DFT results

compound; space group; case; method; result; measured
Sb; Pm-3m; at 8 GPa; LDA; mean Fermi velocity 16.88 10⁵ m/s; -
wadsleyite (dimagnesium silicate); -; ε_[001] = +0.5%, uniaxial; PBEsol; "lattice constant a 5.706 Å; lattice constant b 11.45 Å; lattice constant c 8.303 Å; density 3.447 g/cm³; mean distance to the nearest neighbour 1.788 Å; shortest distance from Mg to its first shell of neighbours 2.018 Å"; "Mg2SiO4 (Imma): a = 5.698, b = 11.438, c = 8.257 Å (diffraction, on the paper's own axes); unstrained Mg2SiO4 (β, wadsleyite, Imma): density 3.477 g/cm³ (calculated from X-ray cell)"